{"compound": "VPdNi2Ge2", "space_group": "P4mm", "system": "at 15 GPa", "method": "LDA", "cell volume per atom [Å³ per atom]": 12.0}
{"compound": "YNi2GeP", "space_group": "I4mm", "method": "GGA-PBEsol", "cell volume per atom [Å³ per atom]": 14.6}
{"compound": "rock-salt calcium telluride", "system": "+1.5% biaxial strain in the (110) plane", "method": "GGA-PBEsol", "cell volume per atom [Å³ per atom]": 31.8, "experimental value": "unstrained CaTe (Fm-3m): volume 31.93 Å³/atom (diffraction)"}
{"compound": "fluorite-type cobalt disilicide", "space_group": "Fm3̄m", "method": "SCAN+rVV10", "cell volume per atom [Å³ per atom]": 12.4, "experimental value": "volume 12.87 Å³/atom (diffraction)"}
{"compound": "MgRuGa", "space_group": "Pmmm", "system": "+0.8% biaxial strain in the (100) plane", "method": "HISS", "cell volume per atom [Å³ per atom]": 17.9}
{"compound": "Sn2As2Te5", "space_group": "P-3m1", "method": "LDA", "cell volume per atom [Å³ per atom]": 28.5}
{"compound": "rock-salt InP", "space_group": "Fm-3m", "method": "PET-OMAD-S (machine-learned potential)", "cell volume per atom [Å³ per atom]": 20.4, "experimental value": "InP (F-43m): volume 25.27 Å³/atom (diffraction)"}
{"compound": "Pt (platinum)", "space_group": "I4/mmm", "method": "GGA-PBEsol", "cell volume per atom [Å³ per atom]": 15.2, "experimental value": "Pt (Fm-3m): volume 15.08 Å³/atom (diffraction)"}
{"compound": "TiSi₂C₃", "space_group": "P3m1", "system": "at 10 GPa", "method": "GGA-PBEsol", "cell volume per atom [Å³ per atom]": 10.7}
{"compound": "cubic aluminum nitride", "space_group": "F4̄3m", "system": "-1% uniaxial strain along [111]", "method": "PBEsol+D3(BJ)", "cell volume per atom [Å³ per atom]": 10.3, "experimental value": "unstrained AlN (P63mc): volume 10.43 Å³/atom (diffraction)"}
{"compound": "SrVF6", "space_group": "R-3m", "system": "+2% biaxial strain in the (11-20) plane", "method": "r²SCANh", "cell volume per atom [Å³ per atom]": 12.8}
{"compound": "SrFI", "space_group": "P4/nmm", "method": "GGA-PBEsol", "cell volume per atom [Å³ per atom]": 26.2}
{"compound": "Cu₃ScAl₂O₆", "space_group": "C2/m", "method": "GGA-PBEsol", "cell volume per atom [Å³ per atom]": 10.8}
{"compound": "LuBiO2", "space_group": "R-3m", "method": "GGA-PBEsol", "cell volume per atom [Å³ per atom]": 17.3}
{"compound": "MgTi₅", "space_group": "P6̄m2", "method": "PET-OMAD-S (machine-learned potential)", "cell volume per atom [Å³ per atom]": 17.4}
{"compound": "TaVSn₂", "space_group": "Imm2", "method": "HSEsol", "cell volume per atom [Å³ per atom]": 20.8}